Simulation summary

monoclinic TaNbO<sub>5</sub> in Pm, -2.25% uniaxial strain parallel to [100] by GW (G0W0 from PBE) -> calculated direct gap E<sub>g</sub>,dir 3.558 eV
monoclinic MgSnO<sub>2</sub> in P2<sub>1</sub>/m by r2SCAN -> calculated direct gap E<sub>g</sub>,dir 2.626 eV
CsCl-type RbBr in Pm-3m by r2SCANh -> calculated direct gap E<sub>g</sub>,dir 5.778 eV [measured: RbBr (rocksalt, Fm-3m): band gap 7.4 eV]
HfSi2GeO8 in P-1 by PBE0 -> calculated direct gap E<sub>g</sub>,dir 5.454 eV
Mg4SeTe3 in P3m1, -0.75% biaxial strain in the (0001) plane by r2SCAN+rVV10 -> calculated direct gap E<sub>g</sub>,dir 2.479 eV
tetragonal ordered Ba<sub>0.5</sub>Sr<sub>0.5</sub>TiO<sub>3</sub> in I4mm by r2SCANh -> calculated direct gap E<sub>g</sub>,dir 3.069 eV [measured: Ba0.5Sr0.5TiO3 (alloy, Pm-3m): smallest direct gap 3.96 eV (film, optical transmittance)]
rhombohedral PbSnI<sub>6</sub> in R3, -1.6% uniaxial strain parallel to [11-20] by rev-vdW-DF2 -> calculated direct gap E<sub>g</sub>,dir 0.616 eV
tetragonal zirconia by HSE03 -> calculated direct gap E<sub>g</sub>,dir 5.546 eV [measured: ZrO2 (tetragonal, P42/nmc): smallest direct gap 5.87 eV (film, nanostructure, 5 nm layers in Al2O3 nanolaminate, Al2O3 absorption subtracted, optical transmission and reflection)]
brannerite-type zinc metavanadate, -2.4% uniaxial strain parallel to [010] by r2SCAN -> calculated direct gap E<sub>g</sub>,dir 2.588 eV [measured: unstrained ZnV2O6 (C2/m): smallest direct gap 2.6 eV (powder, diffuse reflectance)]
CdSc<sub>2</sub>S<sub>4</sub> thiospinel by B3LYP -> calculated direct gap E<sub>g</sub>,dir 2.307 eV [measured: band gap 2.3 eV (spinel)]
tetragonal Ba<sub>2</sub>SnTiO<sub>6</sub> in P4mm by GW (G0W0 from PBE) -> calculated direct gap E<sub>g</sub>,dir 4.230 eV
bridgmanite (magnesium metasilicate), uniaxial ε_[100] = +1.5%, ε<sub>⊥</sub> = 0 by PBEsol -> calculated direct gap E<sub>g</sub>,dir 5.622 eV [measured: unstrained MgSiO3 (enstatite, Pbca): band gap 8.8 eV (300 K, normal-incidence specular reflectance)]
cubic ordered Si<sub>0.875</sub>Ge<sub>0.125</sub> in P-43m, under biaxial strain of -1.2% in the (001) plane by PBEsol -> calculated direct gap E<sub>g</sub>,dir 0.188 eV
8H-silicon carbide in P6<sub>3</sub>mc, starting from P63mc structure 1 by PW91 -> calculated direct gap E<sub>g</sub>,dir 2.892 eV [measured: SiC (cubic, F-43m): smallest direct gap 6.0 eV (300 K)]
trigonal ordered Ga<sub>0.5</sub>Al<sub>0.5</sub>As in P3m1, under biaxial strain of +3.6% in the (0001) plane by r2SCAN -> calculated direct gap E<sub>g</sub>,dir 0.796 eV
PbF2 in Fm-3m by PBE -> calculated direct gap E<sub>g</sub>,dir 4.566 eV [measured: band gap 5.84 eV (298 K, reflectance)]
orthorhombic YScBN<sub>3</sub> in Imm2 by PBEsol -> calculated direct gap E<sub>g</sub>,dir 0.756 eV
zinc-blende beryllium sulfide in F-43m by GW (G0W0 from LDA) -> calculated direct gap E<sub>g</sub>,dir 7.135 eV
trigonal ordered Zr<sub>0.5</sub>Ti<sub>0.5</sub>S<sub>2</sub> in P-3m1 by PBE+D3(BJ) (remark: doubtful: the gap is so narrow that the bands may be crossed or inverted) -> calculated direct gap E<sub>g</sub>,dir 0.298 eV
LaTaO4 in Cmc21, +1.5% biaxial strain in the (001) plane, other dimensions held by LDA -> calculated direct gap E<sub>g</sub>,dir 3.366 eV
orthorhombic MgSiN2 in Pna21 by HSE06@PBE -> calculated direct gap E<sub>g</sub>,dir 5.950 eV [measured: MgSiN2 (Pna21): smallest direct gap 6.35 eV (film, optical transmittance)]
orthorhombic Bi<sub>2</sub>Al<sub>4</sub>O<sub>9</sub> in Pbam, under biaxial strain of -2.25% in the (001) plane by HSE06@PBE -> calculated direct gap E<sub>g</sub>,dir 3.836 eV
orthorhombic Ti<sub>2</sub>N<sub>2</sub>O in Cmc2<sub>1</sub> by GW (G0W0 from PBE) -> calculated direct gap E<sub>g</sub>,dir 3.481 eV
SnSi7C8 in P3m1, +2.25% shear strain between [11-20] and [0001] by HSE06@PBE -> calculated direct gap E<sub>g</sub>,dir 3.420 eV
monoclinic Pb<sub>2</sub>ZrSnO<sub>6</sub> in Cm by r2SCAN -> calculated direct gap E<sub>g</sub>,dir 3.057 eV
InAl2As3 in Cm, on the lattice of InAl2P3 by HSE06@PBE -> calculated direct gap E<sub>g</sub>,dir 2.221 eV
tetragonal ordered Ge<sub>0.1</sub>Si<sub>0.9</sub> in I-4m2, -0.8% uniaxial strain parallel to [100] by PBEsol -> calculated direct gap E<sub>g</sub>,dir 0.360 eV
tetragonal niobium pentoxide in I4/mmm, P = 7.5 GPa by HSE06@PBE -> calculated direct gap E<sub>g</sub>,dir 3.046 eV [measured: Nb2O5 (orthorhombic, Pbam) at ambient pressure: band gap 3.5 eV]
titanium dioxide(B) in C2/m by LDA -> calculated direct gap E<sub>g</sub>,dir 2.851 eV [measured: TiO2 (anatase, I41/amd): smallest direct gap 3.5 eV]
In2GaAl3N6 in Cm by PBE -> calculated direct gap E<sub>g</sub>,dir 1.590 eV
Y<sub>2</sub>OSe<sub>2</sub>, atomically thin sheet, at the lattice parameters of Bi<sub>2</sub>OSe<sub>2</sub> by HSE06 -> calculated direct gap E<sub>g</sub>,dir 1.335 eV
orthorhombic ordered W<sub>0.75</sub>Mo<sub>0.25</sub>SSe in Pmm2, P = 2 GPa by HSE06@PBE -> calculated direct gap E<sub>g</sub>,dir 1.377 eV